Compound & Symmetry & System & Method & Remark & Result & measured \\
\hline
CoNiB2 & I41md & - & PBE & - & cell volume per atom 8.0 Å3/atom & - \\
Sr$_2$FeH$_6$ (strontium iron hydride) & Fm$\bar{3}$m, no. 225 & - & r2SCAN & - & bulk modulus B$_0$ 55 GPa & - \\
Cu$_2$NiSnS$_5$ (copper nickel tin sulfide) & R3m, no. 160 & - & r2SCAN & - & cell volume per atom 18.6 Å3/atom & - \\
Zr$_5$Sn$_3$Si (zirconium tin silicide) & P6$_3$/mcm, no. 193 & - & r2SCAN & - & exothermicity of the H$_2$ uptake reaction 0.68 eV per molecule; H$_2$ mass uptake (step 1) 0.60 % & - \\
β-Ca$_2$SiO$_4$ & P2$_1$/c, no. 14 & - & HSE06 & - & ΔE$_f$ -3.14 eV atom⁻¹ & formation enthalpy = -2255.2 kJ/mol (monoclinic, 298 K) \\
LiMo3C2O2 & P63/mmc & - & r2SCAN & - & magnetic moment 0.00 μB per atom & - \\
Fe$_3$Ni$_6$Si$_3$O$_{16}$ & Pmm2, no. 25 & - & r2SCAN & - & cell volume per atom 9.7 Å3/atom & - \\
half-Heusler BiPdLa & - & - & HSE06 & - & calculated band gap E$_g$ 0.47 eV & band gap = 0.05 eV (polycrystal, Arrhenius slope of high-temperature resistivity) \\
Li$_2$MoF$_5$ (lithium molybdenum fluoride) & C2/m, no. 12 & - & r²SCAN+U & - & cell volume per atom 11.8 Å3/atom & - \\
Mn5Fe2Ir9 & I4/mmm & - & r2SCAN & - & ΔE$_f$ -0.30 eV atom⁻¹ & - \\
GeSi$_4$O$_{10}$ & P4/mcc, no. 124 & - & r2SCAN & - & cell volume per atom 17.4 Å3/atom & - \\
BeLi$_2$GeO$_4$ & Pc, no. 7 & - & r²SCANh & - & calculated direct band gap 6.46 eV; calculated density 3.58 g/cc; formation energy with respect to competing phases -26 meV/atom & - \\
CoIBr & Pna21 & - & r2SCAN & - & calculated density 4.29 g/cc; cohesion energy 2.90 eV atom⁻¹ & - \\
CoSbAs & P21/c & - & PBE & - & ΔE$_f$ -0.27 eV atom⁻¹ & - \\
Cs4CuCl5 & Amm2 & - & PET-MAD, harmonic (on a structure that the potential relaxed and DFT didn't) & - & wavenumber of the lowest-lying q = 0 optical phonon computed with an ML potential (negative for an unstable mode) 6 cm^-1; ω$_{max}$(Γ) (MLIP, no LO-TO splitting) 399 cm^-1; lowest phonon frequency at cell-doubling wavevectors from a machine-learning potential (negative if imaginary) -5 cm^-1; maximum phonon frequency (machine-learning potential) 400 cm^-1 & - \\
cubic perovskite MgKBr$_3$ & - & - & r²SCAN+rVV10 & - & calculated density 3.45 g/cc; formation energy with respect to competing phases 60 meV/atom; cohesion energy 3.22 eV atom⁻¹ & - \\
intermetallic Hf$_2$CuAuGa$_2$ & P$\bar{4}$m2, no. 115 & - & PBE & - & ΔE$_f$ -0.38 eV atom⁻¹ & - \\
SrCrAs (strontium chromium arsenide) & P6$_3$/mmc, no. 194 & - & r2SCAN & - & cell volume per atom 25.0 Å3/atom & - \\
matlockite-type CaHBr & - & - & G0W0 with the Bethe-Salpeter equation (from r²SCAN) & - & lowest direct exciton energy (G0W0+BSE) 6.25 eV; calculated binding energy of the exciton associated with the optical gap 0.50 eV & - \\
NaLiEr$_2$Te$_4$ (sodium lithium erbium telluride) & R$\bar{3}$m, no. 166 & - & r2SCAN & 4f moments left out & magnetic moment 0.00 μB per atom & - \\
SrCa2N2 & P-3m1 & - & PBEsol & - & ΔE$_f$ -0.75 eV atom⁻¹ & - \\
Rb$_2$NiPdF$_6$ (rubidium nickel palladium fluoride) & Fm$\bar{3}$m, no. 225 & - & r²SCAN+U & - & cell volume per atom 14.7 Å3/atom & - \\
ZnGdI5 & C2/m & - & r²SCAN+rVV10 & - & magnetic moment 0.00 μB per atom & - \\
hessite (Ag$_2$Te) & - & spin polarisation off & r²SCAN+rVV10 & - & cell volume per atom 23.1 Å3/atom & Ag2Te (P21/c): volume = 22.58 Å³/atom (295 K, diffraction) \\
BeMn$_2$O$_4$ (beryllium manganese oxide) & Pnma, no. 62 & - & r²SCAN+U & - & calculated density 4.54 g/cc & - \\
ReOCl$_3$ & P4$_2$/mnm, no. 136 & - & r2SCAN & - & calculated density 4.62 g/cc; formation energy with respect to competing phases 18 meV/atom; cohesion energy 3.94 eV atom⁻¹; DOS(E$_F$) 0.37 per eV per atom & - \\
cubic perovskite VPbO$_3$ & - & - & r2SCAN & - & largest local moment 0.87 Bohr magnetons; μ$_{0M}$ 0.20 T; abs((N_↑ − N_↓)/(N_↑ + N_↓)) at E$_F$ 100 %; min(E$_{non}$-FM) − E$_{FM}$ 14.4 meV per magnetic atom & - \\
TcMnIr2 & Pmma & - & PBEsol & - & magnetic moment 0.00 μB per atom & - \\
double perovskite MnCoLu$_2$O$_6$ & - & - & r²SCAN+U & - & largest local moment 2.72 Bohr magnetons; μ$_{0M}$ 0.66 T; min(E$_{non}$-FM) − E$_{FM}$ 6 meV per magnetic atom & saturation moment per atom = 0.6 μB (monoclinic double perovskite, ceramic, in a saturating field, 0.5 K, pulsed-field extraction magnetometry) \\
LuYN$_2$ (lutetium yttrium nitride) & R$\bar{3}$m, no. 166 & - & HSEsol & - & magnetic moment 0.00 μB per atom & - \\
Na$_4$OBr$_2$ & I4/mmm, no. 139 & - & PBE & - & calculated density 2.84 g/cc; formation energy with respect to competing phases 0 meV/atom; cohesion energy 2.90 eV atom⁻¹ & - \\
ZrHg & P4/mmm & - & r2SCAN & the magnetic order is undecided & largest local moment 0.50 Bohr magnetons; abs((N_↑ − N_↓)/(N_↑ + N_↓)) at E$_F$ 16 % & - \\